Simulation summary

With rev-vdW-DF2, we obtain for PbI$_2$ in Cmce, no. 64 an electron effective mass m* of 0.32 m_0.
With DFT-PBE, we obtain for WO$_3$ in P$\bar{4}$2$_1$m, no. 113 a computed maximum bandgap in the neighbourhood of the Fermi energy of 1.236 eV and a computed energy separation between the highest filled and lowest empty states of 1.236 eV. As measured, WO3 (P21/c) has a band gap of 2.8 eV (n-type).
Calculations on the RhPt (11$\bar{2}$0) surface in R$\bar{3}$m, no. 166 (6.9 Å thick film) with DFT-PBE yield an average nearest-neighbour interatomic distance of 2.644 Å, a film thickness t from the outermost nuclear positions of 5.364 Å and a smallest interatomic separation of 2.600 Å.
Calculations on ZrTaN$_2$ in P$\bar{6}$m2, no. 187 with DFT-PBEsol yield a unit-cell edge length a of 3.038 Å and a c lattice constant of 5.529 Å.
With DFT-PBE, we obtain for the Co$_3$Pd (1 0 0) surface in Imm2, no. 44 (6.4 Å thick film) a magnetic moment per atom of 1.47 μB/atom.
Calculations on MnP in Pnma, no. 62 with SevenNet-l3i5 (machine-learned potential) yield a V/N of 12.0 Å3/atom. Experiment gives it a volume of 12.34 Å³/atom (diffraction).
With PBE+D3(BJ), we obtain for Sb$_4$Se$_3$Te$_2$S in Cm, no. 8 a V/N of 27.6 Å3/atom.
With PBE+U, we obtain for the point defect W$_{V}$ in HfVO$_4$ in Pmn2$_1$, no. 31 (on 1 of 4 sublattice sites) a computed energy separation between the highest filled and lowest empty states of 0.266 eV.
Calculations on the point defect Bi$_{Sn}$ in SnSi$_2$ in I$\bar{4}$m2, no. 119 (on 1 of 10 sublattice sites) with DFT (r2SCAN) yield a unit-cell edge length a of 4.119 Å, a c lattice constant of 17.54 Å, an average distance from the impurity site to the 4 nearest atoms of 2.686 Å and a relative change in mean atomic volume of 0.738 %.
With PBE+D3(BJ), we obtain for Hf$_3$TaSSe$_7$ in Cm, no. 8 a unit-cell edge length a of 12.11 Å, a b of 7.236 Å, a c lattice constant of 6.273 Å, a ρ of 7.865 g/cm^3, an average nearest-neighbour interatomic distance of 2.584 Å and a conventional unit cell angle β of 90.01 degrees.
Calculations on a (11$\bar{2}$0) slab of TiS (~11 Å thick, outermost S replaced by Te) with DFT-PBEsol yield an average DOS within approximately ±0.2 eV of the Fermi level of 0.747 states/eV per atom, a spin polarization ratio near the Fermi energy of 8.57 % and a maximum atom-resolved spin moment of 0.601 μB.
Calculations on CrCl3 in P3212 with rev-vdW-DF2 yield a maximum atom-resolved spin moment of 2.842 μB. As measured, it has an ordered moment of 2.82 μB (for Cr, 4.2 K).
Calculations on the Cu$_2$GeTe$_3$ (1 0 0) surface in Imm2, no. 44 (6.4 Å thick film) with DFT (r2SCAN) (remark: doubtful: it includes the strain energy of another functional's geometry) yield a γ$_{surf}$ of 0.37 J/m^2.
With DFT-PBE, we obtain for Mg substituting for Zn in CdZnS2 in P3m1 (1 in 9) a computed maximum bandgap in the neighbourhood of the Fermi energy of 1.403 eV and a computed energy separation between the highest filled and lowest empty states of 1.403 eV.
With rigid-ion Morse (force field), we obtain for ZnGeO$_3$ in Cm, no. 8 a V/N of 10.8 Å3/atom.
With PBE+D3(BJ), we obtain for the point defect V$_{Sb}$[0] (site 3 of 3) in BiSb$_3$SeTe$_5$ in Cm, no. 8 (supercell size: 30 atoms, reference: pure elements) an E$_{form}$ of 1.76 eV.